1. monoclinic MnFe2(PO4)3 [C2/c]: r2SCAN+U band gap pressure coefficient 68.4 meV/GPa, theoretical dE_g/d ln V -7.65 eV, theoretical logarithmic volume derivative of the minimum direct bandgap -7.54 eV, d(log moment)/d(log volume) 0.14, modulus of hydrostatic compression 112 GPa
2. Rb2Si2O5 [C2/c]: DFT (r2SCAN) band gap pressure coefficient 141 meV/GPa, theoretical dE_g/d ln V -4.75 eV, theoretical logarithmic volume derivative of the minimum direct bandgap -4.75 eV, modulus of hydrostatic compression 33.7 GPa
3. monoclinic Ag4AlF7 [C2/m]: DFT (r2SCAN) band gap pressure coefficient -16.6 meV/GPa, theoretical dE_g/d ln V 0.66 eV, modulus of hydrostatic compression 40.0 GPa
4. orthorhombic Bi3RuO7 [C2221]: DFT (r2SCAN) band gap pressure coefficient -35.6 meV/GPa, theoretical dE_g/d ln V 4.45 eV, theoretical logarithmic volume derivative of the minimum direct bandgap 3.38 eV, d(log moment)/d(log volume) 0.65, modulus of hydrostatic compression 125 GPa
5. monoclinic SrCa3Mn4O12 [Pm]: r2SCAN+U band gap pressure coefficient 22.9 meV/GPa, theoretical dE_g/d ln V -4.38 eV, d(log moment)/d(log volume) 0.53, modulus of hydrostatic compression 191 GPa
6. Ni2P3O10 [P21/m]: r2SCAN+U band gap pressure coefficient -10.4 meV/GPa, theoretical dE_g/d ln V 1.04 eV, theoretical logarithmic volume derivative of the minimum direct bandgap 0.99 eV, d(log moment)/d(log volume) 0.39, modulus of hydrostatic compression 100 GPa
7. monoclinic NaTiO2 [C2/m]: r2SCAN+U band gap pressure coefficient -25.2 meV/GPa, theoretical dE_g/d ln V 2.87 eV, theoretical logarithmic volume derivative of the minimum direct bandgap 1.95 eV, d(log moment)/d(log volume) 0.35, modulus of hydrostatic compression 114 GPa
8. InVSbO6 [C2/c]: r2SCAN+U band gap pressure coefficient -6.1 meV/GPa, theoretical dE_g/d ln V 1.02 eV, theoretical logarithmic volume derivative of the minimum direct bandgap 1.34 eV, d(log moment)/d(log volume) 0.36, modulus of hydrostatic compression 167 GPa
9. Ca12Bi4PN3 [Im-3m]: r2SCAN+rVV10 band gap pressure coefficient -28.7 meV/GPa, theoretical dE_g/d ln V 1.57 eV, modulus of hydrostatic compression 54.7 GPa
10. orthorhombic Li5NAt2 [Immm]: DFT (r2SCAN) band gap pressure coefficient 89.7 meV/GPa, theoretical dE_g/d ln V -2.01 eV, theoretical logarithmic volume derivative of the minimum direct bandgap -2.69 eV, modulus of hydrostatic compression 22.4 GPa
11. orthorhombic CsAuSe [Cmcm]: r2SCAN+rVV10 band gap pressure coefficient -11.2 meV/GPa, theoretical dE_g/d ln V 0.19 eV, modulus of hydrostatic compression 16.9 GPa
12. orthorhombic KTb2CuS4 [Cmcm]: DFT (r2SCAN) (remark: 4f levels left out) band gap pressure coefficient -36.3 meV/GPa, theoretical dE_g/d ln V 2.10 eV, theoretical logarithmic volume derivative of the minimum direct bandgap 1.68 eV, modulus of hydrostatic compression 57.7 GPa
13. rhombohedral Mn2AlCr3Se8 [R-3m]: DFT (r2SCAN) band gap pressure coefficient 7.0 meV/GPa, theoretical dE_g/d ln V -0.52 eV, theoretical logarithmic volume derivative of the minimum direct bandgap -1.02 eV, d(log moment)/d(log volume) 0.27, modulus of hydrostatic compression 74.2 GPa
14. Ag3SnP7 [P21/m]: DFT (r2SCAN) band gap pressure coefficient -7.6 meV/GPa, theoretical dE_g/d ln V 0.55 eV, theoretical logarithmic volume derivative of the minimum direct bandgap 0.26 eV, modulus of hydrostatic compression 72.6 GPa
15. tetragonal MnGaTaO6 [P42nm]: r2SCAN+U band gap pressure coefficient 25.1 meV/GPa, theoretical dE_g/d ln V -5.87 eV, theoretical logarithmic volume derivative of the minimum direct bandgap -5.87 eV, d(log moment)/d(log volume) 0.55, modulus of hydrostatic compression 234 GPa
16. tetragonal Nb4Pt5Sn5 [I-4]: DFT (r2SCAN) band gap pressure coefficient 3.6 meV/GPa, theoretical dE_g/d ln V -0.54 eV, theoretical logarithmic volume derivative of the minimum direct bandgap -0.76 eV, modulus of hydrostatic compression 150 GPa
17. orthorhombic YCuMnTe3 [Cmcm]: r2SCAN+rVV10 band gap pressure coefficient -33.9 meV/GPa, theoretical dE_g/d ln V 0.73 eV, theoretical logarithmic volume derivative of the minimum direct bandgap 0.74 eV, d(log moment)/d(log volume) 0.06, modulus of hydrostatic compression 21.6 GPa
18. trigonal YFeSbO6 [P312]: r2SCAN+U band gap pressure coefficient -2.1 meV/GPa, theoretical dE_g/d ln V 0.30 eV, theoretical logarithmic volume derivative of the minimum direct bandgap 0.33 eV, d(log moment)/d(log volume) 0.19, modulus of hydrostatic compression 147 GPa
19. CrGeON [Pmc21]: DFT (r2SCAN) band gap pressure coefficient 14.1 meV/GPa, theoretical dE_g/d ln V -1.30 eV, theoretical logarithmic volume derivative of the minimum direct bandgap -1.30 eV, d(log moment)/d(log volume) 0.60, modulus of hydrostatic compression 92.0 GPa
20. orthorhombic scandium tungstate: DFT (r2SCAN) band gap pressure coefficient 84.0 meV/GPa, theoretical dE_g/d ln V -2.74 eV, theoretical logarithmic volume derivative of the minimum direct bandgap -3.33 eV, modulus of hydrostatic compression 32.7 GPa
21. monoclinic Rb8ZrMo6O24 [C2/m]: DFT (r2SCAN) band gap pressure coefficient 14.2 meV/GPa, theoretical dE_g/d ln V -0.40 eV, theoretical logarithmic volume derivative of the minimum direct bandgap -0.60 eV, modulus of hydrostatic compression 28.0 GPa
22. Ca2SiO4 [P21/c]: DFT (r2SCAN) band gap pressure coefficient 55.2 meV/GPa, theoretical dE_g/d ln V -5.29 eV, theoretical logarithmic volume derivative of the minimum direct bandgap -5.28 eV, modulus of hydrostatic compression 95.8 GPa; vs experimental value: bulk modulus = 103 GPa (powder)
23. tetragonal La10Se19 [P42/n]: r2SCAN+rVV10 band gap pressure coefficient -36.4 meV/GPa, theoretical dE_g/d ln V 2.53 eV, theoretical logarithmic volume derivative of the minimum direct bandgap 1.99 eV, modulus of hydrostatic compression 69.6 GPa
24. Pb2V3O9 [P1]: r2SCAN+U band gap pressure coefficient -47.9 meV/GPa, theoretical dE_g/d ln V 2.78 eV, theoretical logarithmic volume derivative of the minimum direct bandgap 2.77 eV, d(log moment)/d(log volume) 0.27, modulus of hydrostatic compression 58.0 GPa
25. tetragonal Sr3GeO5 [I4/mcm]: DFT (r2SCAN) band gap pressure coefficient 39.3 meV/GPa, theoretical dE_g/d ln V -3.43 eV, theoretical logarithmic volume derivative of the minimum direct bandgap -3.43 eV, modulus of hydrostatic compression 87.2 GPa
26. monoclinic Ba2CeCu2S5 [C2/m]: DFT (r2SCAN) band gap pressure coefficient 0.6 meV/GPa, theoretical dE_g/d ln V -0.03 eV, theoretical logarithmic volume derivative of the minimum direct bandgap -0.16 eV, modulus of hydrostatic compression 53.9 GPa
27. Ag3RhF6 [C2/m]: DFT (r2SCAN) band gap pressure coefficient -32.0 meV/GPa, theoretical dE_g/d ln V 1.67 eV, theoretical logarithmic volume derivative of the minimum direct bandgap 1.67 eV, modulus of hydrostatic compression 52.0 GPa
28. monoclinic C22H28N2O2S2 [C2]: r2SCAN+rVV10 band gap pressure coefficient -160 meV/GPa, theoretical dE_g/d ln V 1.76 eV, theoretical logarithmic volume derivative of the minimum direct bandgap 1.39 eV, modulus of hydrostatic compression 11.0 GPa
29. α-praseodymium metaborate: DFT (r2SCAN) (remark: 4f levels left out) band gap pressure coefficient 45.1 meV/GPa, theoretical dE_g/d ln V -5.64 eV, theoretical logarithmic volume derivative of the minimum direct bandgap -5.90 eV, modulus of hydrostatic compression 125 GPa
30. triclinic C7H20ClO2PSi2 [P-1]: r2SCAN+rVV10 band gap pressure coefficient 271 meV/GPa, theoretical dE_g/d ln V -2.05 eV, theoretical logarithmic volume derivative of the minimum direct bandgap -2.09 eV, modulus of hydrostatic compression 7.6 GPa
31. monoclinic In2Sn3S7 [P21/m]: DFT (r2SCAN) band gap pressure coefficient -17.1 meV/GPa, theoretical dE_g/d ln V 0.63 eV, theoretical logarithmic volume derivative of the minimum direct bandgap 0.20 eV, modulus of hydrostatic compression 37.0 GPa
32. monoclinic K2Co(SeO3)2 [C2/m]: r2SCAN+U band gap pressure coefficient -3.6 meV/GPa, theoretical dE_g/d ln V 0.21 eV, theoretical logarithmic volume derivative of the minimum direct bandgap 0.21 eV, d(log moment)/d(log volume) -0.01, modulus of hydrostatic compression 58.1 GPa